formula & symmetry & case & method & remark & result & experimental value \\
\hline
In3GaTe4 & I422, No. 97 & - & vdW-DF & - & formation energy -0.35 eV per atom & - \\
SnGe2SiO8 & Imm2, No. 44 & - & LDA & - & theoretical band gap 2.01 eV & - \\
TaTiW2 & Pmmm & - & GGA-PBEsol & - & transverse speed of sound in a polycrystal 2.141 km/s; elastic Debye temperature 284.5 K & - \\
SnGe4Si7 & Cm & - & GGA-PBEsol & without LO-TO splitting & highest zone-center phonon 479 cm⁻¹ & - \\
WMo2S4TeSe & - & 2D form, biaxially strained in plane by -3% & GFN1-xTB (tight binding) & - & energy relative to the unstrained cell 18.77 meV/atom; mean in-plane stress, positive in tension -3.452 N/m & - \\
RbAlO2 & Fd-3m, No. 227 & - & GLLB-SC & - & electron effective mass 0.44 electron masses & - \\
InBNSb & Cm, No. 8 & - & LDA & - & theoretical band gap 0.00 eV & - \\
W2SiN & P4/mmm, No. 123 & - & PET-OMat-S (machine-learned potential) & - & bulk modulus 232 GPa & - \\
TaNbFe4In2 & R-3m, No. 166 & under biaxial strain of +2.4% in the (0001) plane & RPBE & doubtful & density of states within about 0.2 eV of the Fermi level 0.203 states/eV per atom & - \\
ThTc2Si2 & I4/mmm, No. 139 & under biaxial strain of -0.8% in the (001) plane & GGA-PBEsol & - & lowest optical phonon at the zone centre (negative if imaginary) 98.14 cm⁻¹ & - \\
CoRh & P3m1, No. 156 & - & MACE-MPA-0 (machine-learned potential) & without LO-TO splitting & highest zone-center phonon 246 cm⁻¹ & - \\
bcc Sc & - & - & GGA-PBEsol & - & density of states within about 0.2 eV of the Fermi level 2.524 states/eV per atom; mean Fermi velocity 2.335 10⁵ m/s; elastic constant C11 53.46 GPa; elastic constant C12 56.72 GPa; elastic constant C44 32.82 GPa & - \\
InAl3O6 & Cm, No. 8 & - & MACE-MPA-0 (machine-learned potential) & - & formation energy -2.66 eV per atom & - \\
MnNbSb2 & P-3m1, No. 164 & - & PET-OMat-S (machine-learned potential) & - & elastic constant C44 103.9 GPa; Poisson's ratio (Hill average) 0.257; longitudinal speed of sound in a polycrystal 4.464 km/s; transverse speed of sound in a polycrystal 2.552 km/s; elastic Debye temperature 306.2 K & - \\
In3Al3PAs5 & Cm, No. 8 & - & GGA-PBEsol & - & hole mass (harmonic mean over directions) 0.133 m_e & - \\
Bi7As3 & Cm, No. 8 & under biaxial strain of -3% in the (010) plane & GGA-PBE & - & longest distance from Bi to its first shell of neighbours 3.439 Å; strain normal to the (010) plane 2.280 % & - \\
rutile MgF2 & P42/mnm, No. 136 & - & GGA-PBE & - & static dielectric constant 5.6 & static permittivity 5.5 \\
Cs2FCl & R-3m, No. 166 & under biaxial strain of +1.2% in the (0001) plane & HSE06@PBE & - & theoretical smallest direct gap 6.370 eV & - \\
GeSi3C4 & Pmm2, No. 25 & under biaxial strain of -2% in the (001) plane & GFN1-xTB (tight binding) & doubtful: it relaxed to a cell whose proportions differ from the given one's by over 8% & density of states within about 0.2 eV of the Fermi level 0.307 states/eV per atom; energy relative to the unstrained cell 9.241 meV/atom; mean in-plane stress, positive in tension -5.299 GPa & - \\
glaserite K3NaS2O8 & - & - & SevenNet-0+D3(BJ) (machine-learned potential) & - & volume 14.6 Å³ per atom & volume 14.59 Å³/atom (diffraction) \\
CaLiBi & P4/nmm & - & r²SCAN & - & lowest optical phonon at the zone centre (negative if imaginary) 59.45 cm⁻¹ & - \\
graphite (C) & P63/mmc & +1% biaxial strain in the (0001) plane & LDA & doubtful & lowest optical phonon at the zone centre (negative if imaginary) 37.26 cm⁻¹ & - \\
AsPSeTe2 & R3m, No. 160 & - & PBE+D2 & - & theoretical smallest direct gap 0.286 eV & - \\
cubic PbHfO3 & Pm-3m, No. 221 & starting symmetry: Pmmm & GGA-PBEsol & - & energy relative to the Pm-3m structure 0.00 meV/atom & - \\
BaTiO3 & C2221 & +1% uniaxial strain along [001] & GGA-PBE & - & hole mass (harmonic mean over directions) 1.813 m_e; energy relative to the unstrained cell 0.858 meV/atom; uniaxial stress, positive in tension 2.204 GPa & - \\
InAl3P2As2 & Pmm2, No. 25 & +1.6% strain along [100], no Poisson relaxation & GLLB-SC & - & electron effective mass 0.32 electron masses & - \\
TiNbCo6 & P4/mmm, No. 123 & ε_[001] = +1%, uniaxial & GGA-PBEsol & - & volume 11.2 Å³ per atom & - \\
TaMo3S8 & - & 2D form & GFN1-xTB (tight binding) & - & density of states within about 0.2 eV of the Fermi level 0.626 states/eV per atom & - \\
zinc-blende GaN & - & - & Stillinger-Weber (force field) & - & volume 11.5 Å³ per atom & GaN (P63mc): volume 11.52 Å³/atom (diffraction) \\
L12 Ni3Ge & - & - & GGA-PBEsol & - & volume 11.0 Å³ per atom & - \\
Mo2CoNiSi8 & P2/m, No. 10 & - & GGA-PBE & - & formation energy -0.20 eV per atom & - \\
CrMnPGe & Cm, No. 8 & - & GGA-PBEsol & doubtful & lattice constant a 5.064 Å; lattice constant b 2.923 Å; lattice constant c 6.720 Å; density 7.030 g/cm³; mean distance to the nearest neighbour 2.319 Å; β of the conventional cell 90.21 ° & - \\